First-principles data

wakefieldite (YVO4) was studied in DFT (r2SCAN), where its cell length a equals 7.130 Å, its lattice parameter c equals 6.296 Å, its calculated density equals 4.230 g/cm3, its mean nearest-neighbour distance equals 1.809 Å, its shortest V–neighbor distance in the first coordination shell equals 1.711 Å and its longest center-to-vertex distance in the V coordination polyhedron equals 1.711 Å. As measured, it has a = 7.144 Å (tetragonal) and a density of 4.23 g/cm³ (single crystal, 300 K).
Within DFT (PBEsol), TiRh2Al in I4/mmm, No. 139 is found to have an ab-plane ρ × λ of 87.79 10⁻¹⁶ Ω m², a bulk resistivity × MFP, c direction of 5.514 10⁻¹⁶ Ω m², a Poisson's ratio from the Hill-averaged bulk and shear moduli of 0.303, an isotropic aggregate VP of 6.419 km s⁻¹, a vt (polycrystal) of 3.414 km s⁻¹ and an elastic Debye temperature θD of 473.0 K.
Hf2W3Mn in R-3m, No. 166 was studied in SCAN, where its density of states within about 0.2 eV of the Fermi energy equals 0.510 states/eV per atom.
CdZnGe2Bi4 in I-4, No. 82 was studied in DFT (r2SCAN), where its density of states within about 0.2 eV of the Fermi energy equals 0.082 states/eV per atom.
MgY2F8 in C2/m, No. 12 (uniaxial strain ∥ [010]: +3%) was studied in DFT (PBEsol), where its static dielectric constant ε0 equals 9.6.
Within rVV10, RhGaBr6 in C2, No. 5 is found to have a lowest Γ-point phonon frequency excluding acoustic modes (imaginary reported as negative) of 66.12 cm⁻¹.
Within SCAN, InAsO3 in R3m, No. 160 is found to have a harmonic mean of the directional hole effective masses of 2.166 mₑ.
Zr2TiOs3 in P-3m1, No. 164 was studied in DFT (PBEsol), where its calculated density equals 13.64 g/cm3, its mean nearest-neighbour distance equals 2.730 Å, its cell length a equals 4.507 Å, its lattice parameter c equals 5.541 Å, its mean bond length at the Ti site for 8-fold coordination equals 2.755 Å and its mean bond length at the Zr site for 8-fold coordination equals 2.768 Å.
MoWN2 in P-6m2, No. 187 was studied in DFT (LDA), where its density of states within about 0.2 eV of the Fermi energy equals 0.675 states/eV per atom and its mean Fermi velocity ⟨vF⟩ equals 4.711 10⁵ m/s.
Within rVV10, orthorhombic SiS2 is found to have an average volume per atom of 24.4 Å3/atom. As measured, it has a volume of 24.65 Å³/atom (diffraction).
BiInSb2Se6 in Cm, No. 8 was studied in rVV10, where its lowest Γ-point phonon frequency excluding acoustic modes (imaginary reported as negative) equals 43.10 cm⁻¹.
WGeSi in Fdd2 was studied in hybrid DFT (HSE06), where its computed energy gap equals 0.00 eV.
BeZn2HgTe4 in P-42m, No. 111 was studied in DFT (PBEsol), where its lowest Γ-point phonon frequency excluding acoustic modes (imaginary reported as negative) equals 35.82 cm⁻¹.
Within PET-OMAD-S+D3(BJ) (machine-learned potential), InGaSSe in P3m1, No. 156 ((0001) biaxial strain, ε = +1.5%) is found to have an average volume per atom of 23.8 Å3/atom.
Within r2SCAN+D3(BJ)-ATM, chalcopyrite MgSnP2 (uniaxial strain ∥ [110]: +3.6%) is found to have a lowest Γ-point phonon frequency excluding acoustic modes (imaginary reported as negative) of 91.08 cm⁻¹, an average high-frequency dielectric constant of 8.136 and an orientationally averaged refractive index in the long-wavelength limit of 2.852.
Within sX-LDA, ZrSn2S3Se3 in P3m1 (+1.5% uniaxial strain along [11-20], other dimensions held) is found to have a computed lowest direct bandgap of 1.685 eV, an energy difference ΔE with respect to the unstrained lattice of 2.105 meV per atom and a σ (uniaxial, tension positive) of 1.899 GPa.
Ba2Nb2O7 in C2/m, No. 12 (at p = 8 GPa) was studied in DFT (PBEsol) (remark: without LO-TO splitting), where its maximum zone-center phonon frequency (no LO-TO splitting) equals 843 cm⁻¹.
Within DFT (r2SCAN), La2CaAl in P4/mmm, No. 123 is found to have a calculated density of 4.108 g/cm3, a mean nearest-neighbour distance of 3.373 Å and an average La-site bond length (13 nearest neighbors) of 3.701 Å.
Within PET-MAD-S 1.6 (machine-learned potential), Ga7P2As3Sb2 in R3m, No. 160 is found to have an average volume per atom of 23.7 Å3/atom.
Within DFT (PBEsol), InGeGaTe3 in I4mm, No. 107 ((100) biaxial strain, ε = +2%) is found to have an energy difference ΔE with respect to the unstrained lattice of 3.464 meV per atom and a mean in-plane stress σ∥ (positive = tensile) of 1.175 GPa.
SrCu2Te2 in I4/mmm, No. 139 was studied in DFT (PBEsol) (remark: doubtful: the gap is so narrow that the bands may be inverted), where its average electron effective mass equals 0.21 mₑ.
Within hybrid DFT (HSE06), L12 Mn3Ge in Pm-3m, No. 221 (uniaxial strain ∥ [001]: -2.4%) (remark: doubtful) is found to have an energy difference ΔE with respect to the unstrained lattice of 2.462 meV per atom and a σ (uniaxial, tension positive) of -1.942 GPa.
Ga3AlBi3As in Pm, No. 6 was studied in hybrid DFT (HSE06), where its lowest Γ-point phonon frequency excluding acoustic modes (imaginary reported as negative) equals 30.68 cm⁻¹.
LaTeF in P4/nmm was studied in PET-MAD-S 1.6 (machine-learned potential) (remark: without LO-TO splitting), where its maximum zone-center phonon frequency (no LO-TO splitting) equals 256 cm⁻¹.